Computed values

In the lab, In0.75Al0.25P (alloy, P63mc) shows a band gap of 2.05 eV (nanostructure, 300 K, cathodoluminescence).
Task: estimate the GGA-PBE result for ordered In0.75Al0.25P in #8 ([001] axis strained uniaxially by -0.8%).
Answer: computed band gap 1.00 eV

Q: What does HSE06@PBE give for Sr2ZrHfO6 in #99?
A: The computed band gap is 5.39 eV.

Q: What does PBE0@PBE give for Rb2K3Cl5 in C2/m (-2% biaxial strain in the (001) plane)?
A: The computed band gap is 7.31 eV.

In the lab, GaAs (F-43m) shows a band gap of 1.35 eV (ZnS type, 298 K).
Task: estimate the HSE result for GaAs.
Answer: computed band gap 1.40 eV

Q: What does HSE06@PBE give for ZrPtSe4 in #13?
A: The computed band gap is 0.84 eV.

Q: What does GW (G0W0@PBE) give for Si3Ge2Sn in #44 (+1% equibiaxial strain in (001))?
A: The computed band gap is 0.63 eV.

Task: estimate the HSE06@PBE result for ordered Mg0.5Hg0.5Se in #160 (+1% equibiaxial strain in (10-10)).
Answer: computed band gap 1.09 eV

In the lab, unstrained ZrS2 (1T, P-3m1) shows a band gap of 1.7 eV.
Task: estimate the HSE06@PBE result for ZrS2 in #29 ([100] axis strained uniaxially by -1.5%).
Answer: computed band gap 1.90 eV